{"compound": "InGaO3", "space_group": "R-3", "system": "+1% biaxial strain in the (0001) plane, other dimensions held", "method": "r2SCAN", "theoretical band gap [eV]": 2.19, "experiment": "unstrained InGaO3 (β-Ga2O3 type, C2/m): band gap 3.3 eV (approximate)"}
{"compound": "NiPtSi2", "space_group": "#26", "system": "at 5 GPa", "method": "r2SCAN", "lowest optical phonon at the zone centre (negative if imaginary) [cm⁻¹]": 80.99}
{"compound": "ZrTi2SrO6", "space_group": "#155", "method": "SevenNet-l3i5 (machine-learned potential)", "remark": "without LO-TO splitting", "highest zone-center phonon [cm⁻¹]": 547}
{"compound": "BVC2", "space_group": "#186", "method": "PBEsol", "lattice constant a [Å]": 2.931, "lattice constant c [Å]": 9.447, "density [g/cm³]": 4.054, "mean distance to the nearest neighbour [Å]": 1.728}
{"compound": "Al2CuAgS4", "space_group": "#82", "method": "HSE03", "theoretical band gap [eV]": 2.81}
{"compound": "AlInO3", "space_group": "R3c", "system": "-4.5% uniaxial strain along [11-20]", "method": "GW (G0W0@PBE)", "theoretical smallest direct gap [eV]": 4.452}
{"compound": "ordered HgSe0.5Te0.5", "space_group": "#156", "method": "PBEsol+D3(BJ)", "remark": "doubtful: it includes the strain energy of another functional's geometry", "formation energy [eV per atom]": -0.06}
{"compound": "ordered Sc0.5In0.5N", "space_group": "#166", "method": "LDA", "static dielectric constant": 41.1}
{"compound": "magnesium oxide", "space_group": "#136", "system": "-1% uniaxial strain along [001]", "method": "SevenNet-l3i5+D3(BJ) (machine-learned potential)", "volume [Å³ per atom]": 12.4, "experiment": "unstrained MgO (Fm-3m): volume 9.35 Å³/atom (300 K, diffraction)"}
{"compound": "CsCl-type FeCo", "method": "AM05", "magnetic moment [μB per atom]": 2.24, "experiment": "saturation moment per atom 2.4 μB (nearly complete atomic order)"}
{"compound": "ZrCs2Br3I3", "space_group": "#160", "system": "+3% biaxial strain in the (0001) plane, other dimensions held", "method": "r2SCAN", "hole mass (harmonic mean over directions) [m_e]": 0.973, "energy relative to the unstrained cell [meV/atom]": 4.466, "mean in-plane stress, positive in tension [GPa]": 0.552}
{"compound": "Fe2BiScO6", "space_group": "#146", "method": "PBEsol", "volume [Å³ per atom]": 11.4}